Simulation summary

Task: estimate the PBEsol0 result for Sc₂Ge₂Te₅ (space group P3̄m1).
Answer: calculated E_g (direct) 1.697 eV

Q: What does GGA-PBE give for MgZn5O6 (space group P-4m2) (+1.5% uniaxial strain along [100])?
A: The calculated E_g (direct) is 1.015 eV.

Task: estimate the r2SCAN+rVV10 result for InGaP₂ (space group P3m1).
Answer: calculated E_g (direct) 1.055 eV
When Ga0.5In0.5P (alloy, F-43m) is measured, the band gap is 1.98 eV.

Task: estimate the GGA-PBE result for Sn₂GeSi₃N₈ (space group Pm).
Answer: calculated E_g (direct) 1.998 eV

Task: estimate the GGA-PBE result for Sn₄S₇Se (space group Pm).
Answer: calculated E_g (direct) 0.853 eV

Q: What does AM05 give for In₃ScAl₂N₆ (space group P31m) (-2.4% uniaxial strain along [11-20], other dimensions held)?
A: The calculated E_g (direct) is 1.228 eV.

Task: estimate the r²SCAN result for Ruddlesden–Popper Li₂La₂Ti₃O₁₀ (+1.5% biaxial strain in the (110) plane).
Answer: calculated E_g (direct) 2.733 eV
In experiments on unstrained Li2La2Ti3O10 (I4/mmm), the band gap is 3.64 eV (powder).

Q: What does HSE06@PBE give for antimony(III) telluride (space group Pnma) (+1.2% uniaxial strain along [001])?
A: The calculated E_g (direct) is 0.771 eV.

Q: What does HSE06@PBE give for GeSi₃O₈ (space group P4̄) (+2.4% biaxial strain in the (001) plane, other dimensions held)?
A: The calculated E_g (direct) is 6.979 eV.

Q: What does r2SCAN+rVV10 give for YAl₂N₃ (space group P3̄m1)?
A: The calculated E_g (direct) is 1.896 eV.

Q: What does r2SCAN0 give for TiWO₅ (space group Pm) (at 5 GPa)?
A: The calculated E_g (direct) is 3.442 eV.

Q: What does DFT-LDA give for Sc₂Zn₃Sb₄ (space group P4̄3m) (at 1 GPa)?
A: The calculated E_g (direct) is 0.875 eV.

Q: What does HSE06@PBE give for NaAgB2Se4 (space group I422)?
A: The calculated E_g (direct) is 1.996 eV.

Q: What does HSE06@PBE give for AlInO3 (space group R3c) (-1.6% biaxial strain in the (0001) plane)?
A: The calculated E_g (direct) is 4.188 eV.

Task: estimate the HSEsol result for InAl2AsSb2 (space group Cm).
Answer: calculated E_g (direct) 1.235 eV

Q: What does HSE06@PBE give for YTaO4 (space group P21) (-2% biaxial strain in the (001) plane)?
A: The calculated E_g (direct) is 5.372 eV.
Measurements on unstrained YTaO4 (C2/c) find a band gap of 5.0 eV (transmittance).